Simulation summary

CuCr₂S₃Cl [R3̄m]; PBE; heat of formation: -0.68 eV per atom
Li₂AuB₂ [P6̄m2]; r2SCAN; ρ: 6.75 g/cc; E_hull (compound itself excluded from the hull): 123 meV/atom; cohesive energy Ec: 4.05 eV per atom; electronic DOS g(EF): 0.17 per eV per atom
KTiF₃ [I4/mcm]; r2SCAN+rVV10; heat of formation: -3.15 eV per atom
WO₃ [P6mm]; r2SCAN; heat of formation: -2.30 eV per atom [experiment: WO3 (P21/c): formation enthalpy = -842.9 kJ/mol]
Y₂CoGe₂ [C2/m]; r2SCAN; magnetic moment per atom: 0.10 Bohr magnetons per atom
KNa₂Pb [Fm3̄m]; r2SCAN; heat of formation: -0.18 eV per atom
RaPtI₆ [P4₂/m]; r2SCAN+rVV10; ρ: 5.97 g/cc; E_hull (compound itself excluded from the hull): 25 meV/atom; cohesive energy Ec: 2.92 eV per atom
BeZn₂P₂ [P4₂/nmc]; r2SCAN+rVV10; ρ: 4.19 g/cc; E_hull (compound itself excluded from the hull): 74 meV/atom; cohesive energy Ec: 3.08 eV per atom
Tl₂AuNbO₄ [Amm2]; r2SCAN; magnetic moment per atom: 0.00 Bohr magnetons per atom
Na₃Al(BO₃)₂ [P3̄m1]; r2SCAN; atomic volume: 10.6 Å³ per atom
CsLi₂Au₃S₃ [Pmma]; r2SCAN+rVV10; ρ: 6.80 g/cc; cohesive energy Ec: 3.56 eV per atom
ReTc₂O₆ [P2₁]; r2SCAN; maximum local moment m_max: 0.96 μ_B; volume magnetization μ0M: 0.11 T; abs(P(EF)): 63 %; energy of the lowest non-ferromagnetic order relative to the ferromagnetic state: -57 meV per magnetic atom